DFT results

full-Heusler TiCo2Sn(110), slab thickness = 6.4 Å by PBEsol => magnetic moment 0.01 Bohr magnetons per atom
ε-indium monoselenide by r²SCAN+rVV10 => theoretical minimum vertical band gap 0.679 eV [measured: band gap = 1.31 eV (4 K, near-band-edge photoluminescence peak)]